BaSrTiPbO6 (space group Pmm2) by PBE -> cell volume per atom 14.7 Å³ per atom
Mg₂TiGeO₆ (space group R3, #146), ε_biax = +0.5% in the (0001) plane by PBEsol -> lattice constant a 5.042 Å, cell length c 13.72 Å, mass density 4.373 g/cc, nearest-neighbor distance averaged over all atoms 1.907 Å, shortest Ge–neighbor distance in the first coordination shell 1.857 Å, longest center-to-vertex distance in the Ge coordination polyhedron 1.996 Å
Ge₇Si₅ (space group Cm, #8), ε_biax = -1.2% in the (001) plane by PET-OMat-S (machine-learned potential) -> elastic strain energy 2.974 meV atom⁻¹, average in-plane normal stress (+ tensile, − compressive) -1.810 GPa
Al₈C₃Sn₃ (space group C2/m, #12) by PBEsol (remark: doubtful: the k-mesh, or the interpolation on it, may be too coarse) -> density of states N(E) averaged over approximately E_F ± 0.4 eV 0.259 states/eV per atom
SnCdSe₂ (space group R3m, #160) by PET-OMAD-S (machine-learned potential) -> cell volume per atom 28.4 Å³ per atom
Ga₂AlP₃ (space group P3m1, #156) by GFN1-xTB (tight binding) -> minimum optical phonon frequency ω_min at the Γ point (imaginary modes negative) 46.56 cm^-1
Ge₃Si (space group P4̄m2, #115), sheared by +1.5% between the [100] and [001] axes by GFN1-xTB (tight binding) -> minimum optical phonon frequency ω_min at the Γ point (imaginary modes negative) 70.18 cm^-1
FeSb (space group Cmcm, #63) by RPBE -> magnetic moment per atom 0.00 μ_B/atom
TaW₂Cr₂ (space group I4/mmm, #139) by PBE -> density of states N(E) averaged over approximately E_F ± 0.2 eV 0.454 states/eV per atom
SnGeO4 (space group P2/c), -3.6% biaxial strain in the (100) plane by PBEsol -> minimum optical phonon frequency ω_min at the Γ point (imaginary modes negative) 144.0 cm^-1, average ε_∞ 4.598, orientationally averaged refractive index in the long-wavelength limit 2.144
NbNiSi (space group F4̄3m, #216) by PBE -> density of states N(E) averaged over approximately E_F ± 0.2 eV 0.953 states/eV per atom, mean carrier speed at the Fermi energy 3.057 10⁵ m/s, isotropic shear modulus μ (Hill approximation) 70.15 GPa, Hill Young's modulus E_H 185.8 GPa, elastic stiffness c11 261.8 GPa, elastic stiffness c12 133.9 GPa
AgVO3 (space group Fd-3m) by PBE -> enthalpy of formation -1.49 eV per atom
Ni (space group Fm-3m) by rev-vdW-DF2 -> elastic stiffness c12 168.2 GPa, elastic stiffness c44 131.8 GPa, largest local magnetic moment (spin contribution) 0.641 Bohr magnetons [measured: C12 = 151 GPa, C44 = 124.7 GPa (cubic, single crystal, 298 K), ordered moment = 0.62 μB (for Ni, neutron scattering)]
ε-Ti2N (space group P42/mnm), at 4 GPa by r2SCAN -> density of states N(E) averaged over approximately E_F ± 0.2 eV 0.436 states/eV per atom
TiCd (space group P4/nmm, #129) by r2SCAN -> density of states N(E) averaged over approximately E_F ± 0.2 eV 0.554 states/eV per atom, mean carrier speed at the Fermi energy 3.858 10⁵ m/s
NbP (space group Fm3̄m, #225) by PBEsol -> cell volume per atom 15.8 Å³ per atom
CoNi₄Cu₅ (space group P6̄m2, #187), ε_biax = -0.75% in the (0001) plane by PET-MAD-S 1.6 (machine-learned potential) -> elastic strain energy 1.602 meV atom⁻¹, average in-plane normal stress (+ tensile, − compressive) -3.214 GPa
Ti₆C₅N (space group P3̄m1, #164) by PBEsol -> enthalpy of formation -1.11 eV per atom
baddeleyite-type HfO₂, ε_biax = -1.2% in the (001) plane by r²SCAN+rVV10 -> effective mass of electrons 1.35 m_e
TaVO₅ (space group Pm, #6) by PBEsol -> enthalpy of formation -2.55 eV per atom
HfNbC₂ (space group R3̄m, #166) by PET-OMat-S (machine-learned potential) -> cell volume per atom 11.9 Å³ per atom
InAlN₂ (space group Cm, #8), +1.5% uniaxial deformation along [100] by RPBE (remark: doubtful) -> orientationally averaged effective hole mass (harmonic average) 0.378 m_e
Pb₅C₃Ge₂ (space group R3m, #160) by LDA -> cell volume per atom 20.5 Å³ per atom
HfN (space group P6̄m2, #187) by LDA -> density of states N(E) averaged over approximately E_F ± 0.2 eV 0.719 states/eV per atom, mean carrier speed at the Fermi energy 3.578 10⁵ m/s, E − E_rocksalt 408.2 meV atom⁻¹
HgZn₃S₄ (space group P3m1, #156) by LDA -> theoretical E_gap 0.57 eV
Y2InGaO6 (space group P-6m2) by HSE06@PBE -> theoretical direct band gap 3.958 eV
Pb4SSeTe2, sheet by LDA (remark: doubtful) -> electron affinity χ 4.39 eV
MoSeTe, sheet by r2SCAN -> theoretical E_gap 1.33 eV
HfGeO₄ (space group P4/mmm, #123), fixed HfSnO₄ cell by TPSS -> theoretical E_gap 0.00 eV
Ge₅SiN₈ (space group Pm, #6), +2% uniaxial deformation along [001] by PBE -> cell volume per atom 12.4 Å³ per atom
TaNbC₂ (space group P6̄m2, #187) by PBE -> density of states N(E) averaged over approximately E_F ± 0.2 eV 0.449 states/eV per atom
CoRuCu (space group P3m1) by SCAN -> density of states N(E) averaged over approximately E_F ± 0.2 eV 0.786 states/eV per atom, spin polarization near E_F 2.82 %, largest local magnetic moment (spin contribution) 1.888 Bohr magnetons